Computed values

At the LDA level, a Ge_Ga center (site 3 of 4) in Ga₄TeSe₂S in P3m1 (sublattice concentration 1/16) shows a computed gap between filled and empty levels of 0.000 eV.

At the HSE06+D3(BJ) level, a V_Cl⁰ center in monoclinic KO₃Cl (periodic cell with 40 atoms) (remark: doubtful) shows a computed widest gap near the Fermi level of 3.521 eV. Experiment gives undoped KO3Cl (P21/m) a band gap of 8.0 eV (reflection and photoemission yield spectra).

According to PBE, GeSnO4 in Cmmm has a volume of 11.5 Å³ per atom.

At the PW91 level, the (010) InGaN₂ surface in Pmc2₁ (11.7 Å thin film) (remark: doubtful: it includes the strain energy of another functional's geometry) shows a surface energy of 1.48 J/m².

According to PET-OMat-S (machine-learned potential), HgZnSe₂ in P3m1 (remark: without LO-TO splitting) has a highest zone-center phonon of 194 cm⁻¹.

At the rSCAN level, a V_Sb⁰ center in LiSb in P4/mmm (periodic cell with 32 atoms) (remark: doubtful) shows a density of states within about 0.4 eV of the Fermi level of 0.284 states/eV per atom.

According to r2SCAN, the (112̄0) HgSiN₂ surface in P3m1 (9.4 Å thin film) (remark: doubtful: the cells may differ in a second way, such as a distortion that only some of them made, so their differences needn't come from the stated change) has a computed smallest direct gap of 1.006 eV.

According to PET-OMAD-S+D3(BJ) (machine-learned potential), ScInAl₄N₆ in Cm has a formation energy of -1.31 eV per atom.

According to PBEsol, the (100) surface of LaNi2Si2 in I4/mmm (8.2 Å film) has a surface energy of 1.61 J/m².

According to PBEsol, the (112̄0) TaSiC₂ surface in P6₃mc (8.0 Å thin film) has a mean distance to the nearest neighbour of 1.907 Å, a distance between the film's outermost nuclei of 6.609 Å and a shortest distance between two atoms of 1.813 Å.

At the LDA level, the (0001) D019 MoCo₃ surface (8.2 Å thin film) shows a work function of 5.13 eV.

According to PBE, a neutral In vacancy (11-fold site) in In2Bi in P-6m2 (27-atom cell) has a density of states within about 0.4 eV of the Fermi level of 0.469 states/eV per atom.

At the PET-OMAD-S (machine-learned potential) level, the (110) TiWRh₂ surface in P4/mmm (7.9 Å thin film) shows a surface energy of 2.52 J/m².

According to vdW-DF-C09, a Sn_Al center (next to 8 Al and 4 Nb) in TiNbAl₆ in P4/mmm (sublattice concentration 1/24) (remark: doubtful: it includes the strain energy of another functional's geometry) has a substitution energy of 1.01 eV.

At the r2SCAN level, a sheet of HfVS4 in C2/m (1 layer) shows a magnetic moment of 0.17 μB per atom.

At the AM05 level, the (100) InPb₄Te₅ surface in I4/mmm (6.8 Å thin film) (remark: doubtful: it includes the strain energy of another functional's geometry) shows a surface energy of 0.42 J/m².

According to PBE, a B_C center in TaVC in P3m1 (sublattice concentration 1/9) has a density of states within about 0.4 eV of the Fermi level of 0.551 states/eV per atom.

According to PBEsol, a V_P⁰ center in Al₂PAs in R3m (-1% biaxial strain in the (0001) plane (cubic {111}), 28-atom supercell) has a mean outward shift of the defect site's first shell of neighbours of -0.227 Å and a largest shift of a host atom of 0.580 Å.

At the PBEsol level, CuAl₃ in R3̄m (remark: doubtful) shows a mean Fermi velocity of 10.18 10⁵ m/s.

At the PBE level, the (101̄0) BaCu surface in P6₃/mmc (11.7 Å thin film) shows a work function of 2.64 eV. In the lab, BaCu (P63/mmc) shows a work function of 2.5 eV.

At the PBE level, GaAlN2 in Cm shows a volume of 11.2 Å³ per atom.

According to PBE, diamond-cubic Ge in Fd3̄m has a lattice constant a of 5.767 Å, a density of 5.029 g/cm³, a mean distance to the nearest neighbour of 2.497 Å and a mean distance from Ge to its 4 nearest neighbours of 2.497 Å. Experimentally, it has a = 5.65 Å (single crystal, 300 K) and a density of 5.3 g/cm³.

According to PBE, a W_Ti⁰ center in TiWAl₄ in Amm2 (periodic cell with 36 atoms) has a mean outward shift of the defect site's first shell of neighbours of -0.003 Å and a largest shift of a host atom of 0.076 Å.

According to PET-OMAD-S (machine-learned potential), a Geᵢ⁰ center in PtPd₃SiGe₃ in Pm (32-atom cell, chemical potentials of the pure elements) has a formation energy of 2.71 eV.